First-principles data

- coronene (C24H12), at 4 GPa: HSE06+D3 computed band gap 2.8 eV; vs experiment: C24H12 (P21/c): optical gap = 2.8 eV (film, 100 nm, electron energy-loss spectroscopy)
- Cd2SiGeP3As (P1, #1): DFT-HSE06 computed band gap 1.9 eV